Computed values

NiAs-type PdTe was studied in vdW-DF-cx, where its mean density of states in a window of roughly ±0.2 eV centred on E_F equals 0.496 states/eV per atom and its Fermi-surface average of v_F equals 5.908 10⁵ m/s.
ordered Si0.5Sn0.5 [P-6m2] was studied in PBEsol, where its average volume per atom equals 27 A^3/atom.
Ta3VO10 [Pm] ((001)-plane biaxial strain: +1.6%) was studied in r²SCAN (remark: doubtful), where its effective mass of electrons equals 2.97 m_e.
Within PBE0@PBE, GeSi2N4 [Imma] (+1.2% uniaxial strain parallel to [100]) is found to have a calculated direct gap E_g,dir of 3.796 eV.
YSc2InN4 [P2/m] (+0.5% uniaxial strain parallel to [001]) was studied in PET-MAD-S 1.6 (machine-learned potential), where its E_strained − E_unstrained equals 0.324 meV atom⁻¹ and its uniaxial stress (tension positive) equals 1.580 GPa.
CuPt-ordered In2PAs [R3m] (-1% uniaxial strain along [0001]) was studied in GFN1-xTB (tight binding), where its E_strained − E_unstrained equals 0.578 meV atom⁻¹ and its uniaxial stress (tension positive) equals -0.679 GPa.
Within GFN1-xTB (tight binding), SiGe [R-3m] (-1% biaxial strain in the (0001) plane) is found to have a lowest zone-center optical phonon frequency (negative if imaginary) of 63.31 cm^-1.
Within PBEsol, ordered Hf0.75Ti0.25O2 [I-42m] (4 GPa) is found to have a calculated bandgap energy of 3.4 eV.
Within revTPSS, Sc3Ga3WO12 [R3] is found to have a directionally averaged hole effective mass (harmonic mean) of 2.654 m_e.
alpha-Sn [Fd-3m] was studied in AM05 (remark: without LO-TO splitting), where its top zone-centre optical mode equals 183 cm^-1. In the lab, Sn (diamond cubic (alpha-Sn), Fd-3m) shows a highest zone-centre phonon of 198 cm⁻¹ (film, 300 K, Raman spectroscopy).
In2Ga [Fmmm] (Fmmm order) was studied in PBEsol, where its average volume per atom equals 23 A^3/atom.
Within PBE, V3Pt [Pm-3n] (in the V3Co lattice) is found to have an average nearest-neighbor distance ⟨d_NN⟩ of 2.392 Å and an average nearest-neighbor distance at the 12-coordinate Pt site of 2.598 Å.